Computed values

At the r2SCAN+rVV10 level, Pr4Te3Se [R-3m] shows a crystallographic density D$_x$ of 6.81 g/cm^3, an E$_{hull}$ (compound itself excluded from the hull) of 8 meV atom⁻¹ and a DOS(E$_F$) of 0.44 per eV per atom.
At the rev-vdW-DF2 level, α-SnSe [Pnma] shows an average volume per atom of 27 Å^3/atom. In experiments on SnSe (Fm-3m), the volume is 27.27 Å³/atom (diffraction).
At the HSE06 level, Sr$_3$CaTi$_4$O$_{12}$ [Im$\bar{3}$m, no. 229] shows an average volume per atom of 12 Å^3/atom.
According to r2SCAN with the coupling to phonons, Sc$_2$HfS$_4$ [Cmmm, no. 65] has a Sommerfeld constant γ from r2SCAN of 11.87 mJ/(mol K²).
At the r2SCAN+rVV10 level, CdAl$_4$Sb$_4$S [R3m, no. 160] shows a crystallographic density D$_x$ of 4.33 g/cm^3, an E$_{hull}$ (compound itself excluded from the hull) of 16 meV atom⁻¹ and a cohesive energy per atom of 3.42 eV atom⁻¹.
At the strained cells' levels (r2SCAN, without spin-orbit coupling) level, AgZn$_2$GaSe$_4$ [I$\bar{4}$2m, no. 121] shows a conduction-band deformation potential of 6.0 eV.
According to r2SCAN, harmonic, Hf$_3$SnO$_8$ [P2, no. 3] has a lowest zone-centre optical mode frequency calculated with r2SCAN (negative if imaginary) of 109 cm-1, a highest zone-centre mode frequency from r²SCAN, neglecting LO–TO splitting of 774 cm-1, a softest cell-doubling zone-boundary phonon in r2SCAN (imaginary frequencies given as negative) of 62 cm-1, a r2SCAN imaginary soft-mode frequency (most negative value, 0 if none) of 0 cm-1, a highest phonon frequency calculated with r2SCAN of 774 cm-1 and an average phonon frequency ⟨ω⟩ calculated with r2SCAN of 361 cm-1.
According to r2SCAN, Ca$_2$RhZn$_6$ [R$\bar{3}$m, no. 166] has a maximum phonon frequency ω$_{max}$ at the Gamma point (no NAC) of 247 cm-1, a min. optical phonon freq. of 48 cm-1 and an in-phase vibration frequency of Ca and its periodic replicas of 172.7 cm-1.